LDA+U predicts that gaspéite (nickel carbonate) (+2% axial strain in the [112̄0] direction) has a maximum local spin moment of 1.715 μB. When NiCO3 (R-3c) is measured, the ordered moment is 1.9 μB (for Ni, at 4.5 K, by neutron diffraction, on a powder).

DFT-PBEsol predicts that BiTiLa₂O₆ (space group R3) has a maximum local spin moment of 0.000 μB.

PBE+U gives TiCoMnO₄ (space group Cmcm) a maximum local spin moment of 4.610 μB.

DFT-PBE predicts that Al₂TiLa₃O₉ (space group P4/mmm) (remark: doubtful) has a maximum local spin moment of 0.535 μB.

DFT-HSE06 gives lanthanum gadolinium oxide (space group P3m1) a maximum local spin moment of 6.847 μB.

DFT-PBE gives Sn₅FePd₄Y₃ (space group C2/m) a maximum local spin moment of 2.370 μB.

DFT-r2SCAN gives CsMnF4 (space group P4/n) a maximum local spin moment of 3.790 μB. Measurements on it find an ordered moment of 4 μB (for Mn, 2.2 K, neutron powder diffraction).

DFT-r2SCAN gives Zn₂CoK₃F₉ (space group C2/m) a maximum local spin moment of 2.760 μB.

DFT-r2SCAN predicts that Al₂TiLaO₆ (space group P4/nbm) has a maximum local spin moment of 0.793 μB.

DFT-PBE predicts that MnAgF₃ (space group Pm3̄m) (remark: not the ground state) has a maximum local spin moment of 3.943 μB.

B3LYP gives O3-type sodium chromium disulfide (under biaxial strain of -2% in the (0001) plane) a maximum local spin moment of 3.009 μB. Experimentally, unstrained NaCrS2 (R-3m) has an ordered moment of 2.48 μB (for Cr, powder neutron diffraction).

DFT-r2SCAN gives Mg2V3FeO8 (space group C2/m) a maximum local spin moment of 4.050 μB.

DFT-r2SCAN gives Sr2YFe3O8 (space group P4/mmm) a maximum local spin moment of 3.930 μB.

DFT-r2SCAN predicts that GaCu₃Mn₃O₈ (space group C2/m) has a maximum local spin moment of 3.610 μB.

PBE+U gives ZnFe₂K₃F₉ (space group P4/mmm) a maximum local spin moment of 3.790 μB.

PBE+U predicts that potassium manganese fluoride (space group Imma) has a maximum local spin moment of 4.660 μB. When KMnF3 (Pnma) is measured, the ordered moment is 4.8 μB (for Mn, give or take 0.2, at 10 K, by neutron diffraction, on a powder).

DFT-r2SCAN predicts that Mn₂Ag₇KO₆ (space group C2/m) has a maximum local spin moment of 3.590 μB.

PBE+U predicts that Fe₃MnSnO₇ (space group P6₃) has a maximum local spin moment of 3.730 μB.

DFT-r2SCAN gives Na4TlVO4 (space group Pmmn) a maximum local spin moment of 1.750 μB.

DFT-HSE06 predicts that Sn₂MoSe₆ (space group C2/m) has a maximum local spin moment of 1.661 μB.

DFT-PBEsol predicts that pyrochlore Mn₂In₂O₇ (AFM stacking of FM (001) layers) has a maximum local spin moment of 2.681 μB and an energy referenced to the solution from a ferromagnetic initial guess of 21.05 meV per Mn atom.

DFT-PBEsol predicts that murashkoite (iron monophosphide) (under biaxial strain of +1% in the (010) plane) has a maximum local spin moment of 0.598 μB, an E(ε) − E(0) of 2.893 meV/atom and a ⟨σ_∥⟩ (tension positive) of 4.381 GPa. When unstrained FeP (orthorhombic MnP-type, Pnma) is measured, the ordered moment is 0.4 μB (for Fe, neutron powder diffraction).

DFT-HSE06 predicts that SrRuO3 (space group Imma) has a maximum local spin moment of 1.177 μB. In the lab, SrRuO3 (Pnma) shows an ordered moment of 1.4 μB (for Ru, neutron powder diffraction).

DFT-PBE predicts that Eu2AgCuAs2 (space group P-6m2) (on the lattice of Eu2AgCuP2) has a maximum local spin moment of 6.994 μB.

PBE+U predicts that ilmenite nickel titanate (space group R3̄) has a maximum local spin moment of 1.780 μB. Measurements on NiTiO3 (R-3) find an ordered moment of 2.3 μB (for Ni, neutron diffraction).

DFT-r2SCAN predicts that CoRu₂Sr₃O₉ (space group P1̄) has a maximum local spin moment of 2.770 μB.

DFT-PBE gives CoNaCs₂F₆ (space group R3̄m) (under biaxial strain of -0.5% in the (0001) plane) a maximum local spin moment of 1.837 μB.

DFT-PBEsol gives CuVI₂F (space group P2/m) a maximum local spin moment of 1.909 μB.

DFT-r2SCAN gives Na4CrAuO5 (space group Cmcm) a maximum local spin moment of 2.790 μB.

DFT-PBE gives CoCdK₂P₂ (space group Cmce) a maximum local spin moment of 1.530 μB.

HSE03 predicts that gamma′-PdFe₃N has a maximum local spin moment of 3.006 μB.

DFT-PBE predicts that Co₆BaAs₄ (space group P6̄m2) has a maximum local spin moment of 0.030 μB.